Computed values

DFT (PBEsol) predicts that CdSiAs₂ [P-4m2] has a volume per atom of 24 A^3/atom.
MS-PBEl predicts that Cd₃SnSe₄ [Pm-3m] has a volume per atom of 24 A^3/atom.
hybrid DFT (HSE06) predicts that In₄GaP₄Sb [Imm2] has a volume per atom of 26 A^3/atom.
r2SCAN+D3(BJ)-ATM gives Li₆PO₅I [F-43m] a volume per atom of 11 A^3/atom.
HSEsol gives V₅RuGe₂ [P-4m2] a volume per atom of 13 A^3/atom.
WC gives La₂YAlO₆ [R-3] a volume per atom of 13 A^3/atom.
GFN1-xTB (tight binding) gives In₆As₅Sb [P-4m2] a volume per atom of 29 A^3/atom.
HSEsol predicts that VRh [Cmcm] has a volume per atom of 13 A^3/atom. In the lab, VRh (P4/mmm) shows a volume of 13.58 Å³/atom (diffraction).
DFT (PBEsol) predicts that YSH [P6₃/mmc] has a volume per atom of 15 A^3/atom.
DFT (LDA) gives Nb₄Au [I4/m] a volume per atom of 17 A^3/atom.
BLYP gives CaCuNiP2 [I-4m2] a volume per atom of 16 A^3/atom.
MACE-MPA-0 (machine-learned potential) predicts that Zr₃AuN [Pm-3m] has a volume per atom of 18 A^3/atom.
DFT (r2SCAN) gives PbO [P6₃/mmc] a volume per atom of 17 A^3/atom. Measurements on PbO (P4/nmm) find a volume of 19.65 Å³/atom (30 K, diffraction).
PET-MAD-S 1.6 (machine-learned potential) predicts that Ca₂HfZrSb₄ [P2/m] has a volume per atom of 28 A^3/atom.
DFT (r2SCAN) gives InBN₂ [P-4m2] a volume per atom of 10 A^3/atom.
SG4 predicts that Zr₂Zn₃In [Pmm2] has a volume per atom of 18 A^3/atom.
DFT (r2SCAN) gives ordered Cd₀.₄Zn₀.₆S [I-4m2] a volume per atom of 22 A^3/atom.
DFT (r2SCAN) gives SrAgRhH₆ [F-43m] a volume per atom of 11 A^3/atom.
MACE-MPA-0 (machine-learned potential) gives MgZr₃As [Pm-3m] a volume per atom of 26 A^3/atom.
hybrid DFT (HSE06) predicts that Ga₂PbTe₄ [C2/m] has a volume per atom of 35 A^3/atom.
r2SCAN+D3(BJ) gives HfSe3 [P21/m] a volume per atom of 24 A^3/atom.
DFT (PBEsol) predicts that Au₂In₂CuSb [R3m] has a volume per atom of 22 A^3/atom.
PET-OMat-S+D3(BJ) (machine-learned potential) gives YKSe₂ [P-3m1] a volume per atom of 29 A^3/atom.
PET-OMat-S (machine-learned potential) gives MgHg3TeSe3 [Cm] a volume per atom of 31 A^3/atom.
PBEsol+D3 gives matlockite-type BiOI a volume per atom of 23 A^3/atom. Experimentally, it has a volume of 24.34 Å³/atom (295 K, diffraction).
DFT (r2SCAN) gives LaAuAs [P6₃/mmc] a volume per atom of 24 A^3/atom.
rVV10 predicts that AuBr [Cmme] has a volume per atom of 28 A^3/atom. When AuBr (I41/amd) is measured, the volume is 27.85 Å³/atom (diffraction).
DFT (PBEsol) gives ZnTaVO6 [P1] (+1% biaxial strain in the (001) plane) a volume per atom of 14 A^3/atom.
r2SCAN+SOC gives NbV₂ [I4₁/amd] a volume per atom of 15 A^3/atom.
DFT (PBEsol) gives Cs₃Cl₂I [P-3m1] a volume per atom of 45 A^3/atom.
hybrid DFT (HSE06) gives Ta₄TiC₂N₃ [P3m1] a volume per atom of 11 A^3/atom.
DFT (LDA) gives ordered Ba₀.₅Ca₀.₅S [R-3m] a volume per atom of 26 A^3/atom.